- CaLa$_2$Ir (space group R3m, No. 160), under 2 GPa: PET-OMat-S (machine-learned potential) (remark: without LO-TO splitting) highest Γ-point phonon frequency 142 cm-1
- wurtzite ZnTe (space group P63mc), +1.2% biaxial strain in the (10-10) plane: PBEsol (remark: without LO-TO splitting) highest Γ-point phonon frequency 179 cm-1 [lab value: unstrained ZnTe (zinc blende, F-43m): highest zone-centre phonon = 177 cm⁻¹ (single crystal, 300 K, off-resonance Raman)]
- MnSi2 (space group Fm-3m): LDA net magnetic moment μ 0.33 μB per atom
- CuHg$_2$InSe$_4$ (space group I$\bar{4}$, No. 82), +0.5% equibiaxial strain in (001): HSE06 computed E$_{gap}$ 0.27 eV
- Ga$_2$AlAsSb$_2$ (space group I$\bar{4}$m2, No. 119): PBEsol lowest zone-center optical phonon frequency (negative if imaginary) 53.23 cm-1
- CdTlPSe (space group R3m, No. 160): PET-MAD-S 1.6 (machine-learned potential) bulk modulus B$_0$ 51 GPa
- TaVNb$_2$W$_2$C$_6$ (space group Amm2, No. 38): BEEF-vdW ΔE$_f$ -0.30 eV/atom
- AgCu$_2$Ti (space group I$\bar{4}$m2, No. 119): r2SCAN phonon-limited basal-plane resistivity at 300 K 27.79 uOhm cm, phonon-induced electrical resistivity in the c direction at 300 K 64.94 uOhm cm, EPC constant λ 0.417, average distance an electron travels between collisions at 300 K 3.762 nm
- CuHg$_2$AlS$_4$ (space group I$\bar{4}$, No. 82): B1WC computed min. direct gap 1.242 eV
- MgZnSe2 (space group Pmn21): HSE06 ΔE$_f$ -1.05 eV/atom
- CaGa$_2$S$_3$Se (space group P1, No. 1): SevenNet-l3i5 (machine-learned potential) bulk modulus B$_0$ 25 GPa
- InGa3P3As (space group Amm2), -1% uniaxial strain along [001]: HSE06 volume 22.2 Å^3/atom